DFT results

Crystal; Space group; Functional; Cell volume per atom [Å³ per atom]; experiment
cesium antimony iodide; P-3m1; r2SCAN+D4; 46.3; volume 45.73 Å³/atom (diffraction)
cerium rhodium arsenide CeRhAs; Pnma; OFR2; 19.7; volume 19.92 Å³/atom (diffraction)